Computed values

r2SCAN meta-GGA predicts that hexagonal Co4PtNi (space group P6/mmm, #191) (P = 3 GPa) has a lattice constant a of 4.026 Å, a lattice constant c of 4.964 Å, a density of 11.67 g/cm³, a mean distance to the nearest neighbour of 2.377 Å, a shortest distance from Co to its first shell of neighbours of 2.324 Å and a longest distance from Co to its first shell of neighbours of 2.659 Å.
HSE06+D3 gives tetragonal phosphonium bromide (space group P4/nmm, #129) (sheared by +3% between the [100] and [001] axes) a computed band gap of 5.29 eV.
HSE12 gives Mg2Cd3Te5 (space group I-4m2) a computed band gap of 2.42 eV. In the lab, Cd0.6Mg0.4Te (alloy, F-43m) shows a band gap of 2.35 eV (film, 5 K).
r2SCAN+rVV10+SOC predicts that orthorhombic Ca3SeTe2 (space group Immm, #71) has a volume of 29.9 Å³/atom.
HSE06 hybrid DFT predicts that wurtzite boron monophosphide (space group P63mc, #186) ((11-20)-plane biaxial strain: +2.25%) has a lattice constant a of 3.234 Å, a lattice constant c of 5.396 Å, a density of 2.878 g/cm³, a mean distance to the nearest neighbour of 1.969 Å, a shortest distance from P to its first shell of neighbours of 1.969 Å and a longest distance from P to its first shell of neighbours of 2.017 Å. Measurements on unstrained BP (F-43m) find a density of 2.9 g/cm³.
DFT-LDA predicts that monoclinic Sc3AsS2Se4 (space group Cm, #8) (ε_[010] = +0.75%, uniaxial) has an energy relative to the unstrained cell of 0.412 meV/atom and a uniaxial stress, positive in tension of 0.824 GPa.
r2SCAN meta-GGA predicts that monoclinic Cs2PbZn2Se4 (space group C2/m, #12) has a computed band gap of 1.70 eV.
DFT-LDA predicts that chalcopyrite AISe has a volume of 26.7 Å³/atom. In the lab, it shows a volume of 27.27 Å³/atom (diffraction).
PET-MAD-S 1.6 (machine-learned potential) predicts that monoclinic Na2LiTl2Br5 (space group C2/m, #12) has a shear modulus (Hill average) of 8.36 GPa, a Young's modulus (Hill average) of 21.96 GPa, a highest zone-centre vibration of the computed cell of 213.3 cm⁻¹, a Poisson's ratio (Hill average) of 0.314, a longitudinal speed of sound in a polycrystal of 2.534 km/s and a transverse speed of sound in a polycrystal of 1.321 km/s.
mBEEF predicts that cubic RhNiIn2 (space group Fm-3m, #225) has a density of states within about 0.2 eV of the Fermi level of 0.629 states/eV per atom and a mean Fermi velocity of 5.393 10⁵ m/s.
MACE-MPA-0 (machine-learned potential) gives monoclinic Sc6N3SO2 (space group C2/m, #12) a formation energy of -2.33 eV/atom.
HSE06 hybrid DFT predicts that wurtzite indium mononitride (space group P63mc, #186) has a computed band gap of 0.74 eV. Measurements on it find a band gap of 0.7 eV (photoluminescence).
r2SCAN meta-GGA predicts that hexagonal HfZrCSe (space group P63mc, #186) (fixed HfZrCS cell) has a phonon-limited resistivity at 300 K of 13.3 μΩ cm.
SCAN gives NiIn2 (space group Fm-3m) (remark: doubtful: the k-mesh, or the interpolation on it, may be too coarse) a density of states within about 0.4 eV of the Fermi level of 0.395 states/eV per atom.
GGA-PBEsol predicts that trigonal V3WAl2C2 (space group P3m1, #156) has a formation energy of -0.47 eV/atom.
DFT-LDA predicts that tetragonal ordered Ga0.25Al0.75N (space group P-4m2, #115) has a computed band gap of 3.17 eV. Measurements on Ga0.25Al0.75N (alloy, wurtzite, P63mc) find a band gap of 5.25 eV (film, 300 K, deep-UV photoluminescence).
r2SCAN meta-GGA predicts that rhombohedral Au3InSnBi (space group R3, #146) (sheared by +3.6% between the [11-20] and [1-100] axes) has a computed band gap of 0.00 eV.
MACE-MPA-0 (machine-learned potential) gives NbRh (space group Pm-3m) a formation energy of -0.19 eV/atom.
r2SCAN meta-GGA gives monoclinic KAgMgS2 (space group P2/c, #13) a formation energy of -1.16 eV/atom.
HSE06 hybrid DFT gives monoclinic Ag2CdGeSeS3 (space group Cm, #8) (remark: doubtful: it includes the strain energy of another functional's geometry) a formation energy of -0.42 eV/atom.
GGA-PBEsol predicts that Cu2ZnSiS3Se (space group Cm) (remark: doubtful) has a static dielectric constant of 10.6.
SevenNet-l3i5 (machine-learned potential) predicts that triclinic ordered Ba0.5Ca0.5Ge2O5 (space group P1, #1) has a volume of 12.6 Å³/atom.
GGA-PBEsol predicts that orthorhombic ZrTi2GeO8 (space group Pmmm, #47) (remark: doubtful) has a mean electronic relative permittivity of 6.372 and a long-wavelength refractive index (mean over directions) of 2.524.
GAM gives tetragonal ordered Hg0.5Zn0.5Se (space group I-42d, #122) a formation energy of -0.30 eV/atom.
r2SCAN meta-GGA gives GaIn6Sb2As5 (space group R3m) a computed band gap of 0.00 eV.
r2SCAN meta-GGA predicts that orthorhombic Cd2PbS2Te (space group Imm2, #44) (fixed Cd2HgS2Te cell) has a computed smallest direct gap of 1.665 eV.
GGA-PBEsol gives tetragonal Pt2AgCu (space group P4mm, #99) a volume of 14.5 Å³/atom.
HSE06 hybrid DFT predicts that SrGeNb2O8 (space group C2/m) (-2% biaxial strain in the (001) plane) has a computed band gap of 5.60 eV.
r2SCAN meta-GGA predicts that Th3P4-type trihafnium tetranitride has a lattice constant a of 6.708 Å, a density of 13.02 g/cm³, a mean distance to the nearest neighbour of 2.194 Å and a mean distance from Hf to its 8 nearest neighbours of 2.328 Å. When Hf3N4 (I-43d) is measured, a = 6.701 Å (powder X-ray diffraction) and the density is 13.06 g/cm³ (cubic (c-Hf3N4)).
GGA-PBEsol gives TaV2C3 (space group P-6m2) (remark: without LO-TO splitting) a highest zone-center phonon frequency of 706 cm-1.
r2SCAN meta-GGA gives orthorhombic Rb3K3Hg3Te2Se (space group Imm2, #44) a computed band gap of 2.23 eV.
LC-ωPBE predicts that rock-salt lead monoselenide (space group Fm-3m, #225) has a computed smallest direct gap of 4.276 eV. Measurements on it find a smallest direct gap of 0.29 eV (rocksalt, 300 K, direct).